First-principles data

HgLuO2Y (space group I4mm, #107), in the unit cell of YLuAgO2 / optPBE-vdW / DOS near EF (about ±0.2 eV): 0.222 states/eV per atom
Br5Cs2Ni (space group I4mm, #107) / GGA-PBEsol / volume per atom: 35.5 Å3/atom
Sn2GeSiO8 (space group C2/m) / GGA-PBEsol / harmonic mean of the directional hole effective masses: 1.364 m_0 / VRH shear modulus G: 116.3 GPa / Young's modulus (Voigt–Reuss–Hill average): 297.7 GPa / Poisson's ratio (Voigt–Reuss–Hill average): 0.279 / polycrystalline longitudinal elastic wave velocity vl: 7.804 km/s
KRbS (space group P4_2/mmc, #131) / PET-OMAD-S (machine-learned potential) / lowest q = 0 optical phonon frequency ν_opt (minus sign if imaginary): 56.88 1/cm
CdGaSbTe (space group R3m, #160), (0001) biaxial strain, ε = +0.75% / HSE / calculated energy band gap: 0.53 eV
MoNb2Ta (space group Pmmm, #47), in the unit cell of Nb2WMo / r²SCAN (remark: without LO-TO splitting) / highest phonon wavenumber at q = 0 (without LO–TO splitting): 252 1/cm
Ba2O6SSr (space group Fm-3m, #225), under 4.5 GPa pressure / HSE06+BSE / Eb^exc of the direct-exciton ground state: 0.706 eV / n at 589 nm including e–h interaction: 2.044
As2MgP2 (space group P2_1/c, #14) / GGA-PBEsol / incompressibility: 54 GPa
Nb2PdS4Se2 (space group C2/m, #12) / rVV10 (remark: without LO-TO splitting) / highest phonon wavenumber at q = 0 (without LO–TO splitting): 357 1/cm
BaCa2Sb2Sr (space group I4mm, #107) / HISS+SOC / calculated energy band gap: 0.50 eV
SSb2SeTe (space group P2_1/m, #11), biaxially strained by +3% in the (010) plane, cell otherwise fixed / HSE06+D3(BJ) / calculated energy band gap: 0.44 eV
Mg2La2Ag3AuAl2 (space group C2) / r²SCAN / lowest q = 0 optical phonon frequency ν_opt (minus sign if imaginary): 52.03 1/cm
MgTaTi (space group P4/nmm, #129) / AM05 / DOS near EF (about ±0.2 eV): 0.938 states/eV per atom
AlIn3Si2S2 (space group C2) / GGA-PBEsol (remark: doubtful) / εs: 16.0
Al4PAs2Sb (space group R3m), at 3 GPa / r²SCAN (remark: without LO-TO splitting) / highest phonon wavenumber at q = 0 (without LO–TO splitting): 450 1/cm
MoReS4 (space group Amm2, #38) / optB88-vdW / DOS near EF (about ±0.2 eV): 0.564 states/eV per atom
Al2As2InSb (space group Immm, #71) / GGA-PBEsol / theoretical density: 5.676 g cm⁻³ / average nearest-neighbor distance: 2.626 Å / lattice parameter a: 3.803 Å / unit-cell edge length b: 5.613 Å / lattice constant c: 12.07 Å / average distance from the Sb site to its 6 nearest neighbors: 2.885 Å
CoCuPt (space group Imm2, #44) / PBEsol+DMFT / highest long-lived on-site d-electron moment in the paramagnetic (PM) phase: 1.525 μ_B / largest equal-time local magnetic moment of any d shell: 1.847 μ_B / m*/m_band: 4.132
HgK2Se4Sn (space group I-42m, #121), (001) biaxial strain, ε = +1.5% / r2SCANh / volume per atom: 29.7 Å3/atom; vs experiment: unstrained HgK2Se4Sn (I-42m): volume 28.27 Å³/atom (diffraction)
LaPt2Au (space group P4/mmm) / r²SCAN / DOS near EF (about ±0.2 eV): 0.328 states/eV per atom / Fermi velocity averaged over the Fermi surface: 4.220 10⁵ m/s
Au3C6LiNa2 (space group R32, #155) / r²SCAN / εs: 6.8
LaLuO6Y2 (space group P3m1, #156) / GGA-PBEsol (remark: without LO-TO splitting) / highest phonon wavenumber at q = 0 (without LO–TO splitting): 547 1/cm
delafossite CuAlO2 (space group R-3m) / r²SCAN / lowest q = 0 optical phonon frequency ν_opt (minus sign if imaginary): 157.5 1/cm / mean high-frequency relative permittivity: 5.252 / long-wavelength refractive index n∞ averaged over polarisation directions: 2.292 / extraordinary minus ordinary refractive index: -0.358; vs experiment: electronic permittivity 5.1 (single crystal, in the basal plane, fit to refractive-index dispersion from interference fringes)
Zn3S2Te (space group P63mc) / LAK (remark: doubtful: it includes the strain energy of another functional's geometry) / E_form: -0.86 eV/atom
C5NNb2Ta4 (space group Cm, #8) / HSE / volume per atom: 11.3 Å3/atom
InNb2O8Y (space group P2, #3) / r²SCAN / E_form: -3.02 eV/atom
CaI4Tl2 (space group C2/m, #12), uniaxially strained by -2.4% along [010] / GGA-PBEsol (remark: doubtful) / volume per atom: 40.3 Å3/atom
ringwoodite (magnesium orthosilicate), (110) biaxial strain, ε = +1% / SCAN+rVV10 / volume per atom: 9.4 Å3/atom; vs experiment: unstrained Mg2SiO4 (Fd-3m): volume 9.36 Å³/atom (diffraction)
Co4NiPt (space group P6/mmm, #191), under 9 GPa pressure / r²SCAN / DOS near EF (about ±0.2 eV): 0.744 states/eV per atom / spin polarization near the Fermi level: -65.86 % / largest atomic spin magnetic moment: 2.063 μ_B
AgCaMgSi2 (space group I-4m2, #119) / r²SCAN / E_form: -0.37 eV/atom
MoNi3 (space group Pm-3n) / DFT-LDA / E_form: -0.07 eV/atom
Co2In3 (space group P-3m1, #164) / HSE / magnetic moment: 0.76 μB/atom